Calculated properties

* TiTaN2 (space group P3m1), (0001) biaxial strain, ε = +2.4%: PBEsol mean atomic volume 12.6 Å^3/atom
* VO2 (space group Fm-3m): AM05 electronic DOS in a window of about ±0.2 eV centered on the Fermi energy 0.651 states/eV per atom, ⟨v_F⟩ 1.487 10⁵ m/s, near-E_F spin polarization 100 %, largest local spin magnetic moment μ_spin 1.119 Bohr magnetons
* WTiCN (space group P-3m1): WC electronic DOS g(E_F) 0.705 states/eV per atom
* Zr2TiPdSi4 (space group Pm), +2.4% biaxial strain in the (010) plane: PBEsol electronic DOS in a window of about ±0.2 eV centered on the Fermi energy 0.627 states/eV per atom, strain energy per atom 9.998 meV/atom, average of the two in-plane principal stresses (tension taken as positive) 4.197 GPa
* As8Te9 (space group R-3m), (0001) biaxial strain, ε = -1%: PBE+D4 electronic DOS in a window of about ±0.4 eV centered on the Fermi energy 0.183 states/eV per atom
* ordered PbHf0.5Zr0.5O3 (space group P4/mmm): LAK mean atomic volume 14.5 Å^3/atom
* ZrSi4C3Ge2 (space group P3m1): PET-OMAD-S (machine-learned potential) (remark: doubtful: it includes the strain energy of another functional's geometry) formation energy from the elements 0.02 eV per atom
* VCoSi (space group F-43m), -3% biaxial strain in the (001) plane, other dimensions held: WC theoretical electronic band gap 0.43 eV
* In3Ga2AlP6 (space group P3m1): PBEsol CBM effective mass 0.18 m_0
* ordered NbAs0.5P0.5 (space group Cm), -1.6% [100] uniaxial strain: PET-OMAD-S (machine-learned potential) mean atomic volume 16.3 Å^3/atom
* HfTi2TaSi8 (space group Pm): r2SCAN average nearest-neighbor distance at the 10-coordinate Ta site 2.722 Å
* ordered WS1.25Se0.75 (space group Cm), Cm configuration, 45% heteroatomic pairs: PBE (remark: doubtful: it includes the strain energy of another functional's geometry) formation energy from the elements -0.73 eV per atom
* Li8HfO6 (space group R-3): HSE06@PBE theoretical electronic band gap 7.20 eV
* TiSiO4 (space group Cmmm): r2SCAN hole eff. mass (directional harmonic avg.) 1.736 m_0
* hafnon (HfSiO4), under +4.5% shear between [110] and [001]: PBEsol ε_s 11.9 [expt.: unstrained HfSiO4 (I41/amd): static permittivity = 9.71 (powder, LCR meter at 1 MHz)]
* ordered MgHf0.5Zr0.5O3 (space group Fm-3m): PBE (remark: doubtful: it includes the strain energy of another functional's geometry) formation energy from the elements -2.60 eV per atom